Calculations on SrMgCdBr6 [No. 163] with r2SCAN+rVV10 yield a mean atomic volume of 30.6 Å^3/atom.

With r2SCAN+rVV10, we obtain for HfSiTe [No. 129] a mean atomic volume of 22.1 Å^3/atom. As measured, it has a volume of 21.84 Å³/atom (diffraction).